Relaxed structures from a DFT study of interstitial Pt in GeO2 (P42/mnm)

They can include metastable forms and reference structures, such as a clean host or a free molecule. Learned potentials proposed many of the starting structures, and made any amorphous part.

A periodic cell (Ge32O64Pt, charge +4), relaxed in HSE06 with forces of up to 0.28 eV/Å left:
97
Lattice="0 8.8233 -5.7402 8.8233 0 -5.7402 -8.8233 0 -5.7402" pbc="T T T"
O 0.898 8.04 -15.943
O -1.297 7.466 -14.388
O 1.31 5.779 -14.345
O 0.83 3.674 -12.925
O -0.872 5.286 -12.925
Ge -2.149 6.607 -12.917
Ge 2.208 6.637 -12.911
O -3.493 7.976 -12.94
O 0.882 8.007 -12.94
O 5.265 7.952 -12.921
O 1.237 1.653 -11.481
O -1.349 3.053 -11.481
O 3.083 3.131 -11.48
Ge -4.344 4.355 -11.481
Ge -0.056 4.478 -11.481
Ge 4.427 4.46 -11.481
O -3.052 5.779 -11.481
O 1.329 5.807 -11.481
O 5.737 5.758 -11.481
O -5.639 7.18 -11.481
O 7.382 7.386 -11.481
O -1.344 7.509 -11.481
O 3.067 7.475 -11.48
Ge 4.399 8.81 -11.48
Ge 8.399 8.781 -11.481
O 5.296 3.575 -10.057
O -0.907 0.856 -10.021
Ge -2.252 2.225 -10.044
Ge 2.156 2.477 -10.007
O -3.528 3.546 -10.037
O 0.829 3.674 -10.036
O -5.23 5.158 -10.036
O -0.872 5.286 -10.037
O 3.552 5.271 -10.025
Ge -6.557 6.355 -10.006
Ge -2.148 6.607 -10.044
Ge 2.208 6.637 -10.05
Ge 6.573 6.566 -10.017
O -3.492 7.976 -10.02
O 0.882 8.007 -10.021
O 5.264 7.952 -10.04
O 1.373 1.387 -8.674
O -5.772 7.445 -8.674
Ge 0.011 0.051 -8.588
O -3.103 1.366 -8.573
O -5.711 3.053 -8.616
O -1.337 3.06 -8.638
O 3.112 3.053 -8.605
O 7.487 3.06 -8.583
Ge -4.358 4.397 -8.586
Ge -0.042 4.435 -8.586
Ge 4.466 4.397 -8.636
Ge 8.781 4.435 -8.635
O -3.063 5.772 -8.638
O 1.311 5.779 -8.617
O 5.761 5.772 -8.583
O -1.297 7.466 -8.573
Ge -4.41 8.781 -8.587
Ge 4.413 8.782 -8.634
O 3.05 7.445 -8.546
O 3.542 0.825 -7.2
O -0.841 0.88 -7.181
Ge 2.216 2.195 -7.171
Ge 6.572 2.225 -7.177
Ge -2.149 2.267 -7.205
Ge -6.666 2.478 -7.214
O 5.295 3.546 -7.184
O -3.527 3.575 -7.164
O 0.871 3.561 -7.196
O 3.594 5.158 -7.185
O -5.271 5.271 -7.196
O -0.873 5.257 -7.164
Ge 2.267 6.353 -7.216
Ge -2.25 6.565 -7.204
O -5.298 0.79 -7.019
O 0.898 8.042 -7.017
Pt -6.612 0.007 -5.736
Ge 0.025 0.022 -5.741
Ge -3.975 0.051 -5.739
O 5.767 1.324 -5.74
O -2.958 1.446 -5.741
O 1.357 1.357 -5.741
O 3.095 3.026 -5.741
O -1.314 3.074 -5.741
Ge -0.003 4.372 -5.741
O 1.341 5.702 -5.741
O -5.296 0.791 -4.463
O 3.542 0.825 -4.281
O -0.841 0.88 -4.301
Ge 2.216 2.195 -4.311
Ge -2.15 2.267 -4.276
O 0.871 3.562 -4.285
O -0.873 5.257 -4.317
Ge 0.01 0.051 -2.894
O -3.103 1.366 -2.908
O 1.373 1.387 -2.807
O -0.907 0.856 -1.46

A periodic cell (Ge32O64Pt, charge +3, net moment 1 μB), relaxed in HSE06 with forces of up to 0.43 eV/Å left:
97
Lattice="0 8.8233 -5.7402 8.8233 0 -5.7402 -8.8233 0 -5.7402" pbc="T T T"
O 0.876 8.001 -15.911
O -1.316 7.482 -14.38
O 1.32 5.784 -14.343
O 0.841 3.683 -12.929
O -0.869 5.304 -12.92
Ge -2.161 6.629 -12.913
Ge 2.22 6.65 -12.916
O -3.513 8.002 -12.917
O 0.879 8.009 -12.94
O 5.255 7.968 -12.923
O 1.244 1.683 -11.481
O -1.343 3.072 -11.479
O 3.091 3.15 -11.48
Ge -4.363 4.374 -11.482
Ge -0.038 4.484 -11.48
Ge 4.432 4.463 -11.479
O -3.057 5.785 -11.483
O 1.343 5.811 -11.486
O 5.739 5.766 -11.482
O -5.646 7.178 -11.479
O 7.361 7.411 -11.482
O -1.348 7.517 -11.484
O 3.07 7.491 -11.482
Ge 8.45 8.763 -11.507
Ge -2.169 6.617 -10.052
Ge 2.214 6.644 -10.055
O -0.886 0.854 -10.044
Ge -2.239 2.228 -10.049
Ge 2.19 2.453 -10.006
O -3.531 3.553 -10.042
O 5.299 3.584 -10.046
O 0.844 3.669 -10.037
O -5.24 5.174 -10.032
O -0.87 5.297 -10.043
O 3.565 5.29 -10.028
Ge -6.564 6.393 -10.009
Ge 6.567 6.586 -10.015
O -3.507 7.983 -10.026
O 0.875 7.999 -10.041
O 5.255 7.965 -10.031
O 1.381 1.391 -8.668
O -5.772 7.467 -8.667
Ge 0.02 0.046 -8.605
Ge 4.415 0.012 -8.591
O -3.083 1.374 -8.582
O 5.773 1.38 -8.62
O -5.72 3.071 -8.618
O -1.333 3.07 -8.642
O 3.094 3.093 -8.589
O 7.494 3.088 -8.582
Ge -4.363 4.402 -8.589
Ge -0.032 4.442 -8.597
Ge 4.455 4.415 -8.625
Ge 8.787 4.454 -8.632
O -3.071 5.767 -8.639
O 1.33 5.764 -8.633
O 5.757 5.786 -8.58
O -1.348 7.477 -8.601
O 3.043 7.466 -8.554
Ge 4.405 8.81 -8.617
O -0.83 0.891 -7.191
O 3.55 0.857 -7.18
Ge 2.21 2.212 -7.167
Ge 6.593 2.24 -7.169
Ge -2.143 2.269 -7.206
Ge -6.66 2.463 -7.211
O -3.524 3.578 -7.166
O 0.859 3.567 -7.193
O 5.293 3.56 -7.178
O 3.579 5.189 -7.185
O -5.263 5.282 -7.194
O -0.875 5.272 -7.175
Ge 2.231 6.405 -7.216
Ge -2.259 6.582 -7.213
O -5.275 0.852 -7.05
O 0.771 7.933 -7.145
Pt -6.614 0.024 -5.74
Ge 0.02 0.028 -5.745
Ge 4.404 0.005 -5.736
Ge -4.028 0.094 -5.714
O 5.772 1.339 -5.738
O -2.937 1.444 -5.74
O 1.355 1.365 -5.74
O 3.081 3.045 -5.735
O -1.315 3.09 -5.739
Ge -0.007 4.393 -5.742
O 1.333 5.708 -5.741
O 3.546 0.848 -4.281
O -5.168 0.922 -4.337
O -0.83 0.888 -4.299
Ge 2.204 2.206 -4.305
Ge -2.141 2.274 -4.269
O 0.863 3.574 -4.287
O -0.875 5.278 -4.315
Ge 0.009 0.02 -2.891
O 1.373 1.389 -2.814
O -0.891 0.873 -1.455

A periodic cell (Ge32O64Pt, charge +2), relaxed in HSE06 with forces of up to 0.19 eV/Å left:
97
Lattice="0 8.8233 -5.7402 8.8233 0 -5.7402 -8.8233 0 -5.7402" pbc="T T T"
O 0.865 7.944 -15.787
O -1.311 7.466 -14.405
O 1.304 5.716 -14.312
Ge 4.406 8.813 -14.253
O -3.487 7.88 -13.083
Ge -2.082 6.593 -12.997
O 0.773 3.538 -12.909
O -0.874 5.245 -12.906
Ge 2.203 6.625 -12.909
O 5.25 7.938 -12.884
O 0.835 7.959 -12.919
O -1.368 3.083 -11.481
O 2.974 3.186 -11.481
Ge -0.012 4.424 -11.481
Ge 4.406 4.447 -11.481
O 1.338 5.744 -11.481
O -3.21 5.98 -11.48
O -5.884 7.293 -11.481
O -1.364 7.461 -11.481
O 3.037 7.47 -11.481
Ge -4.187 7.692 -11.481
O -0.769 0.882 -10.086
Ge -2.2 2.195 -10.065
O 0.773 3.538 -10.052
O -3.57 3.574 -10.068
O -0.874 5.245 -10.056
O -5.268 5.29 -10.053
Ge 2.203 6.624 -10.054
Ge 6.608 6.594 -10.061
O 5.251 7.938 -10.078
O 5.215 3.518 -10.038
O 3.571 5.297 -10.037
Ge -6.727 6.513 -10.003
Ge -2.082 6.594 -9.964
O 0.836 7.959 -10.043
Ge 2.125 2.338 -9.932
O -3.486 7.881 -9.879
O 3.564 1.098 -9.609
O -2.995 1.306 -8.656
O -5.875 3.206 -8.686
O 1.304 5.716 -8.65
Ge 4.406 8.813 -8.709
Ge 0.008 0.013 -8.614
O 1.295 1.389 -8.575
O -1.377 3.068 -8.624
O 7.446 3.068 -8.598
Ge -4.412 4.426 -8.617
Ge -0.047 4.384 -8.579
Ge 4.411 4.426 -8.605
O -3.017 5.72 -8.597
O 5.807 5.72 -8.625
O -5.798 7.456 -8.625
O -1.311 7.466 -8.557
O 3.025 7.454 -8.598
O 2.946 3.209 -8.534
O -5.265 1.091 -7.612
Ge -6.698 2.337 -7.29
O -0.872 0.84 -7.177
Ge -2.206 2.202 -7.2
Ge 2.172 2.202 -7.155
Ge 6.624 2.195 -7.157
O -3.608 3.518 -7.183
O 0.795 3.529 -7.165
O 5.254 3.574 -7.154
O -5.252 5.297 -7.185
O -0.88 5.256 -7.172
O 3.556 5.291 -7.169
Ge 2.096 6.513 -7.219
Ge -2.215 6.594 -7.161
O 0.866 7.944 -7.175
O 3.545 0.867 -7.118
Ge -0.006 0.005 -5.741
Ge 4.394 0.002 -5.741
Pt -4.944 1.043 -5.741
O -7.142 1.232 -5.74
O -3.014 1.327 -5.741
O 1.325 1.346 -5.741
O 5.785 1.331 -5.741
O -1.389 3.054 -5.741
O 3.003 3.073 -5.741
Ge 4.333 4.349 -5.741
Ge -0.055 4.371 -5.741
O -3.056 5.737 -5.74
O 1.275 5.696 -5.741
O -1.366 7.457 -5.741
Ge -0.004 8.744 -5.741
O 3.545 0.867 -4.364
O -0.872 0.84 -4.305
Ge -2.206 2.202 -4.281
Ge 2.172 2.202 -4.327
O 0.796 3.53 -4.316
O -0.88 5.256 -4.31
Ge 0.008 0.012 -2.868
O 1.293 1.39 -2.907
Ge -0.047 4.384 -2.903
O -2.993 1.305 -2.824
O -0.768 0.882 -1.395

A periodic cell (Ge32O64Pt, charge +1, net moment 1 μB), relaxed in HSE06 with forces of up to 0.23 eV/Å left:
97
Lattice="0 8.8233 -5.7402 8.8233 0 -5.7402 -8.8233 0 -5.7402" pbc="T T T"
O 0.848 7.963 -15.788
Ge -0.016 8.818 -14.369
Ge -0.079 4.498 -14.308
O -1.341 7.475 -14.35
O 0.832 7.916 -12.959
O 0.822 3.572 -12.916
O -0.883 5.305 -12.882
Ge -2.219 6.644 -12.949
Ge 2.204 6.606 -12.917
O -3.543 7.975 -12.905
O 5.28 7.975 -12.929
Ge -4.338 4.523 -11.57
Ge -0.041 8.714 -11.556
O 1.334 1.352 -11.453
O -1.34 3.049 -11.481
Ge 0 4.407 -11.472
Ge 4.417 4.431 -11.467
O -3.048 5.82 -11.489
O 1.336 5.763 -11.479
O 5.765 5.785 -11.476
O -5.764 7.453 -11.475
O -1.377 7.488 -11.468
O 3.044 7.452 -11.494
Ge 4.427 8.767 -11.492
Ge 8.808 8.818 -11.467
O 3.067 3.071 -11.421
O -0.872 0.844 -10.048
Ge -2.183 2.198 -10.048
Ge 2.207 2.216 -10.046
O -3.488 3.635 -10.047
O 0.841 3.56 -10.047
O 5.281 3.591 -10.047
O -5.248 5.259 -10.047
O -0.875 5.274 -10.047
O 3.565 5.284 -10.048
Ge -6.626 6.617 -10.049
Ge -2.208 6.623 -10.047
Ge 2.208 6.613 -10.048
Ge 6.612 6.635 -10.046
O 5.324 7.939 -10.048
O -3.554 7.972 -10.047
O 0.845 7.981 -10.047
O 3.069 3.073 -8.674
O -3.097 1.381 -8.617
O 1.333 1.351 -8.642
O -1.34 3.048 -8.613
Ge 0.001 4.406 -8.622
Ge 4.417 4.432 -8.628
O -7.469 5.738 -8.616
O -3.049 5.819 -8.606
O 1.337 5.763 -8.615
O 5.763 5.784 -8.619
O -5.765 7.452 -8.62
O -1.376 7.489 -8.627
O 3.044 7.451 -8.601
Ge 4.428 8.767 -8.603
Ge -4.338 4.524 -8.525
Ge -0.04 8.714 -8.539
O -5.605 3.152 -8.178
Ge 2.208 2.205 -7.27
O -5.283 0.812 -7.162
O -0.91 0.806 -7.204
O 3.54 0.811 -7.194
Ge -2.21 2.207 -7.18
Ge 6.613 2.207 -7.173
O 0.823 3.572 -7.177
O 5.38 3.652 -7.227
O -0.883 5.304 -7.212
O 3.61 5.353 -7.223
Ge 2.204 6.606 -7.175
Ge -6.615 2.205 -7.088
O -3.444 3.651 -7.128
O -5.213 5.354 -7.131
Ge -2.219 6.644 -7.148
O 0.832 7.916 -7.137
O 3.222 3.148 -6.179
O 1.238 1.274 -5.931
Ge -0.079 4.498 -5.786
Ge -4.427 0 -5.735
O -3.042 1.351 -5.724
O 5.725 1.381 -5.737
O -1.343 3.064 -5.748
O 1.354 5.737 -5.738
O -1.342 7.473 -5.745
O 3.554 0.607 -4.307
O -5.274 0.844 -4.307
O -0.653 0.993 -4.308
Ge 1.187 1.968 -4.306
Ge -2.244 2.267 -4.309
Pt 3.303 2.658 -4.307
O 0.654 3.644 -4.307
O -0.894 5.327 -4.307
Ge -4.426 0 -2.88
O -3.041 1.353 -2.891
O -1.344 3.063 -2.867
O 1.237 1.274 -2.684
O -0.911 0.806 -1.41

A periodic cell (Ge32O64Pt), relaxed in HSE06 with forces of up to 0.12 eV/Å left:
97
Lattice="0 8.8233 -5.7402 8.8233 0 -5.7402 -8.8233 0 -5.7402" pbc="T T T"
O 0.613 7.932 -15.782
Ge 0.004 4.439 -14.355
O 1.357 5.771 -14.348
O -1.398 7.481 -14.342
O 3.068 7.477 -14.347
O -3.484 8.033 -12.953
O 0.852 3.574 -12.911
O -0.835 5.296 -12.918
Ge -2.197 6.613 -12.916
Ge 2.211 6.644 -12.914
O 0.839 7.977 -12.921
O 5.239 7.984 -12.921
O -1.355 3.105 -11.48
O 3.051 3.106 -11.481
Ge 0.004 4.434 -11.481
Ge 4.397 4.436 -11.481
O -3.025 5.73 -11.481
O 1.358 5.781 -11.481
O 5.735 5.754 -11.48
O -5.284 6.814 -11.497
O -1.367 7.495 -11.48
O 3.055 7.492 -11.481
O 7.326 7.48 -11.48
Pt -6.298 8.422 -11.489
Ge 8.586 8.787 -11.479
O -0.897 0.926 -10.053
Ge -2.215 2.241 -10.056
O 0.851 3.572 -10.051
O 5.277 3.56 -10.054
Ge 2.23 2.275 -10.012
O -3.543 3.545 -10.046
O -5.283 5.122 -9.987
O -0.835 5.295 -10.043
O 3.558 5.271 -10.045
Ge -6.541 6.502 -10.034
Ge -2.196 6.612 -10.044
Ge 2.212 6.643 -10.049
Ge 6.569 6.608 -10.023
O -3.487 8.028 -10.006
O 0.841 7.977 -10.039
O 5.239 7.984 -10.038
Ge -0.034 0.019 -8.615
Ge -4.417 0.055 -8.625
Ge 4.406 0.056 -8.593
O -3.017 1.384 -8.622
O 1.345 1.355 -8.623
O 5.81 1.382 -8.598
O -5.8 3.108 -8.635
O -1.338 3.111 -8.622
O 3.023 3.106 -8.588
O 7.487 3.111 -8.599
Ge -4.399 4.379 -8.591
Ge 0.002 4.436 -8.606
Ge 4.428 4.373 -8.633
O -3.081 5.755 -8.626
O 1.356 5.768 -8.617
O 5.741 5.755 -8.594
O -1.396 7.481 -8.618
O 3.069 7.472 -8.614
O -5.146 1.078 -7.302
O -0.848 0.88 -7.177
O 3.546 0.878 -7.158
Ge 2.186 2.214 -7.173
Ge 6.61 2.241 -7.164
Ge -6.595 2.279 -7.209
Ge -2.156 2.262 -7.207
O 5.283 3.543 -7.175
O -3.549 3.561 -7.168
O 0.836 3.565 -7.179
O 3.539 5.108 -7.238
O -5.266 5.274 -7.177
O -0.871 5.292 -7.179
Ge 2.288 6.485 -7.193
Ge -2.254 6.608 -7.196
O 0.615 7.932 -7.174
Ge 0.008 0.004 -5.739
Ge 4.406 0.023 -5.74
Ge -4.102 0.083 -5.737
O -7.431 1.352 -5.74
O -2.962 1.428 -5.74
O 1.333 1.36 -5.74
O 5.756 1.365 -5.74
O -1.335 3.1 -5.741
O 3.049 3.05 -5.74
Ge -0.014 4.435 -5.741
Ge 4.417 4.383 -5.74
O 1.34 5.723 -5.742
O -0.847 0.879 -4.302
O 3.545 0.877 -4.321
Ge 2.186 2.214 -4.308
Ge -2.154 2.261 -4.273
O 0.837 3.566 -4.303
O -0.871 5.292 -4.303
O -5.14 1.08 -4.178
Ge -0.033 0.018 -2.863
O 1.344 1.357 -2.857
O -0.896 0.926 -1.426

A periodic cell (Ge32O64Pt, charge +4), relaxed in DD-RSH-CAM with forces of up to 0.36 eV/Å left:
97
Lattice="0 8.8233 -5.7402 8.8233 0 -5.7402 -8.8233 0 -5.7402" pbc="T T T"
O 0.892 8.068 -15.958
O 1.321 5.774 -14.352
O -1.305 7.47 -14.389
O 0.82 3.68 -12.924
O -0.867 5.291 -12.927
Ge -2.149 6.61 -12.916
Ge 2.207 6.64 -12.913
O 5.257 7.949 -12.921
O -3.493 7.976 -12.931
O 0.875 8.01 -12.945
O 1.277 1.665 -11.481
O -1.359 3.059 -11.481
O 3.082 3.145 -11.481
Ge -4.338 4.347 -11.48
Ge -0.062 4.486 -11.481
Ge 4.429 4.463 -11.481
O -3.04 5.773 -11.481
O 1.334 5.811 -11.481
O 5.742 5.755 -11.48
O -5.673 7.167 -11.48
O 7.367 7.387 -11.481
O -1.343 7.507 -11.481
O 3.058 7.476 -11.481
Ge 4.394 8.809 -11.481
Ge 8.393 8.765 -11.481
O 5.293 3.575 -10.056
O -0.906 0.856 -10.031
Ge -2.251 2.223 -10.045
Ge 2.146 2.495 -10.009
O -3.533 3.541 -10.035
O 0.819 3.68 -10.037
O -5.22 5.153 -10.038
O -0.867 5.292 -10.035
O 3.559 5.272 -10.024
Ge -6.546 6.338 -10.01
Ge -2.149 6.61 -10.045
Ge 2.206 6.64 -10.048
Ge 6.571 6.563 -10.015
O 5.256 7.949 -10.04
O -3.493 7.976 -10.03
O 0.875 8.009 -10.016
O 1.376 1.396 -8.679
O -5.776 7.436 -8.678
Ge 0.007 0.059 -8.591
O -3.095 1.363 -8.572
O -5.72 3.059 -8.61
O -1.344 3.062 -8.638
O 3.103 3.059 -8.611
O 7.479 3.062 -8.583
Ge -4.355 4.396 -8.584
Ge -0.045 4.436 -8.584
Ge 4.468 4.396 -8.637
Ge 8.779 4.436 -8.637
O -3.056 5.77 -8.638
O 1.322 5.774 -8.609
O 5.767 5.77 -8.583
O -1.305 7.47 -8.572
Ge -4.407 8.773 -8.591
Ge 4.415 8.773 -8.63
O 3.047 7.435 -8.543
O 3.548 0.823 -7.205
O -0.833 0.883 -7.181
Ge 2.217 2.193 -7.174
Ge 6.572 2.223 -7.175
Ge -2.148 2.269 -7.206
Ge -6.677 2.495 -7.213
O 5.29 3.541 -7.186
O -3.53 3.575 -7.165
O 0.865 3.56 -7.197
O 3.604 5.153 -7.183
O -5.265 5.272 -7.197
O -0.87 5.258 -7.165
Ge 2.278 6.338 -7.211
Ge -2.252 6.563 -7.206
O -5.292 0.766 -7.002
O 0.89 8.068 -7.002
Pt -6.611 0 -5.742
Ge 0.029 0.024 -5.74
Ge -3.97 0.067 -5.74
O 5.766 1.325 -5.74
O -2.944 1.445 -5.74
O 1.366 1.357 -5.741
O 3.088 3.021 -5.74
O -1.319 3.078 -5.741
Ge -0.006 4.369 -5.74
O 1.341 5.686 -5.741
O -5.292 0.764 -4.48
O 3.548 0.823 -4.276
O -0.833 0.884 -4.3
Ge 2.217 2.193 -4.307
Ge -2.148 2.269 -4.275
O 0.865 3.56 -4.284
O -0.87 5.258 -4.316
Ge 0.007 0.059 -2.89
O -3.094 1.363 -2.909
O 1.375 1.396 -2.802
O -0.907 0.857 -1.451

A periodic cell (Ge32O64Pt, charge +3, net moment 1 μB), relaxed in DD-RSH-CAM with forces of up to 0.53 eV/Å left:
97
Lattice="0 8.8233 -5.7402 8.8233 0 -5.7402 -8.8233 0 -5.7402" pbc="T T T"
O 0.862 8.025 -15.928
O -1.324 7.482 -14.382
O 1.325 5.783 -14.35
O 0.832 3.69 -12.925
O -0.865 5.307 -12.922
Ge -2.159 6.629 -12.913
Ge 2.219 6.654 -12.92
O -3.511 8.002 -12.909
O 0.874 8.014 -12.948
O 5.247 7.97 -12.926
O 1.292 1.692 -11.479
O -1.352 3.074 -11.478
O 3.096 3.16 -11.479
Ge -4.357 4.365 -11.481
Ge -0.044 4.492 -11.48
Ge 4.433 4.465 -11.479
O -3.048 5.782 -11.484
O 1.347 5.817 -11.487
O 5.737 5.765 -11.482
O -5.688 7.165 -11.483
O 7.346 7.402 -11.483
O -1.345 7.512 -11.485
O 3.063 7.492 -11.482
Ge 8.437 8.739 -11.507
O -0.887 0.855 -10.053
Ge -2.17 6.618 -10.053
Ge 2.213 6.647 -10.052
Ge -2.241 2.228 -10.049
Ge 2.182 2.474 -10.007
O -3.535 3.55 -10.04
O 5.299 3.588 -10.044
O 0.836 3.678 -10.039
O -5.232 5.167 -10.036
O -0.867 5.3 -10.042
O 3.57 5.29 -10.027
Ge -6.557 6.376 -10.015
Ge 6.563 6.582 -10.015
O -3.506 7.981 -10.037
O 0.871 8.004 -10.034
O 5.248 7.966 -10.03
O 1.383 1.399 -8.673
O -5.777 7.458 -8.674
Ge 4.419 0.01 -8.599
Ge 0.014 0.053 -8.61
O -3.076 1.375 -8.579
O -5.725 3.075 -8.613
O -1.335 3.069 -8.642
O 3.09 3.093 -8.592
O 7.494 3.088 -8.581
Ge -4.362 4.402 -8.588
Ge -0.035 4.444 -8.595
Ge 4.458 4.414 -8.626
Ge 8.786 4.455 -8.633
O -3.07 5.769 -8.64
O 1.334 5.764 -8.628
O 5.759 5.788 -8.579
O -1.357 7.474 -8.6
Ge 4.409 8.804 -8.61
O 3.041 7.458 -8.549
O -0.824 0.891 -7.191
O 3.553 0.852 -7.187
Ge 2.211 2.209 -7.169
Ge 6.593 2.238 -7.169
Ge -2.139 2.274 -7.207
Ge -6.666 2.483 -7.209
O -3.525 3.581 -7.168
O 0.854 3.566 -7.195
O 5.29 3.557 -7.179
O 3.587 5.179 -7.182
O -5.258 5.283 -7.196
O -0.876 5.268 -7.177
Ge 2.24 6.385 -7.212
Ge -2.264 6.578 -7.214
O 0.756 7.951 -7.136
O -5.263 0.833 -7.032
Pt -6.611 0.009 -5.74
Ge 0.024 0.028 -5.745
Ge 4.399 0.005 -5.736
Ge -4.012 0.116 -5.715
O 5.769 1.345 -5.737
O 1.361 1.365 -5.739
O -2.921 1.454 -5.739
O 3.077 3.039 -5.735
O -1.314 3.091 -5.739
Ge -0.01 4.391 -5.743
O 1.327 5.695 -5.742
O 3.55 0.842 -4.273
O -5.154 0.904 -4.346
O -0.823 0.886 -4.296
Ge 2.205 2.203 -4.301
Ge -2.135 2.279 -4.267
O 0.858 3.573 -4.286
O -0.875 5.275 -4.313
Ge 0.005 0.022 -2.883
O -3.042 1.382 -2.881
O 1.377 1.398 -2.808
O -0.892 0.874 -1.444

A periodic cell (Ge32O64Pt, charge +2), relaxed in DD-RSH-CAM with forces of up to 0.12 eV/Å left:
97
Lattice="0 8.8233 -5.7402 8.8233 0 -5.7402 -8.8233 0 -5.7402" pbc="T T T"
O 0.864 7.948 -15.79
O -1.312 7.461 -14.405
O 1.303 5.723 -14.317
Ge 4.405 8.818 -14.256
O -3.491 7.879 -13.078
Ge -2.079 6.595 -12.999
O 0.781 3.547 -12.909
O -0.874 5.242 -12.905
Ge 2.201 6.623 -12.91
O 5.249 7.949 -12.887
O 0.834 7.966 -12.919
O -1.364 3.075 -11.481
O 2.983 3.184 -11.481
Ge -0.01 4.423 -11.481
Ge 4.402 4.449 -11.481
O 1.337 5.751 -11.481
O -3.211 5.99 -11.481
O -5.871 7.278 -11.481
O -1.363 7.458 -11.481
O 3.035 7.462 -11.481
Ge -4.179 7.668 -11.481
O -0.774 0.869 -10.086
Ge -2.199 2.197 -10.063
O 0.781 3.547 -10.052
O -3.571 3.582 -10.069
O -0.874 5.243 -10.057
O -5.273 5.278 -10.053
Ge 2.201 6.623 -10.052
Ge 6.606 6.591 -10.061
O 5.249 7.949 -10.075
O 5.22 3.531 -10.037
O 3.569 5.291 -10.034
Ge -6.727 6.515 -10.005
Ge -2.079 6.595 -9.962
O 0.834 7.966 -10.042
Ge 2.128 2.338 -9.934
O -3.491 7.88 -9.884
O 3.561 1.082 -9.622
O -2.998 1.32 -8.654
O -5.868 3.19 -8.684
Ge 4.406 8.818 -8.706
Ge 0.008 0.014 -8.614
O 1.296 1.394 -8.578
O -1.373 3.064 -8.624
O 7.451 3.065 -8.598
Ge -4.413 4.426 -8.617
Ge -0.045 4.384 -8.582
Ge 4.41 4.426 -8.604
O -3.018 5.728 -8.598
O 1.303 5.723 -8.645
O 5.806 5.728 -8.624
O -5.801 7.447 -8.624
O 3.023 7.447 -8.598
O -1.312 7.461 -8.557
O 2.954 3.191 -8.537
O -5.264 1.079 -7.599
Ge -6.695 2.338 -7.287
O -0.872 0.837 -7.178
Ge -2.203 2.207 -7.199
Ge 2.169 2.2 -7.157
Ge 6.625 2.197 -7.159
O -3.603 3.531 -7.184
O 0.798 3.539 -7.167
O 5.252 3.582 -7.152
O -0.881 5.249 -7.174
O -5.255 5.291 -7.188
O 3.551 5.279 -7.168
Ge 2.096 6.516 -7.217
Ge -2.218 6.592 -7.161
O 0.864 7.948 -7.171
O 3.545 0.858 -7.119
Ge -0.008 0.008 -5.741
Ge 4.392 0.001 -5.741
Pt -4.936 1.036 -5.741
O -7.135 1.247 -5.74
O 5.786 1.343 -5.741
O -3.02 1.354 -5.741
O 1.324 1.352 -5.741
O -1.384 3.053 -5.741
O 3 3.061 -5.741
Ge 4.322 4.337 -5.741
Ge -0.053 4.374 -5.741
O -3.062 5.746 -5.741
O 1.272 5.702 -5.741
O -1.369 7.447 -5.741
Ge -0.016 8.734 -5.741
O 3.545 0.858 -4.362
O -0.872 0.837 -4.304
Ge -2.203 2.207 -4.282
Ge 2.169 2.2 -4.325
O 0.799 3.54 -4.314
O -0.881 5.249 -4.308
Ge 0.008 0.014 -2.868
O 1.295 1.394 -2.904
Ge -0.045 4.384 -2.9
O -2.997 1.319 -2.827
O -0.774 0.869 -1.395

A periodic cell (Ge32O64Pt, charge +1, net moment 1 μB), relaxed in DD-RSH-CAM with forces of up to 0.15 eV/Å left:
97
Lattice="0 8.8233 -5.7402 8.8233 0 -5.7402 -8.8233 0 -5.7402" pbc="T T T"
O 0.844 7.967 -15.787
Ge -0.015 8.817 -14.369
Ge -0.079 4.5 -14.311
O -1.346 7.473 -14.347
O 0.832 7.919 -12.959
O 0.814 3.578 -12.916
O -0.878 5.304 -12.887
Ge -2.219 6.642 -12.944
Ge 2.208 6.606 -12.917
O -3.546 7.975 -12.908
O 5.278 7.974 -12.927
Ge -4.336 4.52 -11.572
Ge -0.037 8.711 -11.56
O 1.342 1.356 -11.457
O -1.347 3.05 -11.482
Ge -0.001 4.409 -11.472
Ge 4.416 4.434 -11.469
O -3.045 5.816 -11.487
O 1.342 5.766 -11.479
O 5.771 5.784 -11.479
O -5.769 7.448 -11.474
O -1.376 7.488 -11.468
O 3.042 7.452 -11.493
Ge -4.426 8.821 -11.475
Ge 4.432 8.764 -11.49
Ge 8.808 8.817 -11.466
O 3.063 3.069 -11.422
O -0.863 0.845 -10.047
Ge -2.182 2.2 -10.047
Ge 2.207 2.218 -10.048
O -3.503 3.628 -10.047
O 0.835 3.565 -10.047
O 5.272 3.595 -10.047
O -5.247 5.249 -10.048
O -0.869 5.275 -10.048
O 3.57 5.282 -10.047
Ge -6.625 6.615 -10.047
Ge -2.208 6.623 -10.048
Ge 2.211 6.614 -10.047
Ge 6.612 6.634 -10.048
O 5.327 7.931 -10.047
O -3.556 7.973 -10.048
O 0.843 7.982 -10.047
O 3.062 3.068 -8.674
O -3.085 1.38 -8.616
O 1.342 1.357 -8.639
O -1.346 3.051 -8.613
O 7.471 3.066 -8.607
Ge -0.001 4.409 -8.622
Ge 4.416 4.434 -8.625
O -7.468 5.741 -8.616
O -3.044 5.816 -8.607
O 1.342 5.766 -8.616
O 5.771 5.784 -8.616
O -5.768 7.448 -8.621
O -1.376 7.488 -8.627
O 3.043 7.452 -8.602
Ge -4.426 8.821 -8.62
Ge 4.432 8.765 -8.605
Ge -4.336 4.52 -8.523
Ge -0.037 8.711 -8.534
O -5.612 3.149 -8.186
Ge 2.213 2.207 -7.264
O -5.275 0.809 -7.161
O -0.903 0.805 -7.204
O 3.549 0.808 -7.195
Ge -2.209 2.208 -7.181
Ge 6.614 2.208 -7.175
O 0.815 3.578 -7.178
O 5.369 3.648 -7.227
O -0.878 5.304 -7.208
O 3.612 5.35 -7.221
Ge -2.219 6.643 -7.15
Ge 2.208 6.606 -7.178
Ge -6.611 2.207 -7.09
O -3.455 3.647 -7.128
O -5.211 5.35 -7.133
O 0.832 7.919 -7.135
O 3.214 3.146 -6.169
O 1.233 1.278 -5.928
Ge -0.08 4.5 -5.783
O -3.036 1.354 -5.722
O 5.738 1.38 -5.739
O -1.353 3.066 -5.748
O 1.356 5.742 -5.739
O -1.346 7.473 -5.748
O 3.588 0.618 -4.308
O -5.267 0.84 -4.307
O -0.64 0.997 -4.307
Ge 1.158 1.966 -4.307
Ge -2.254 2.276 -4.307
Pt 3.275 2.653 -4.307
O 0.635 3.636 -4.307
O -0.893 5.333 -4.307
O -3.036 1.353 -2.892
O 1.232 1.278 -2.687
O -0.903 0.805 -1.41
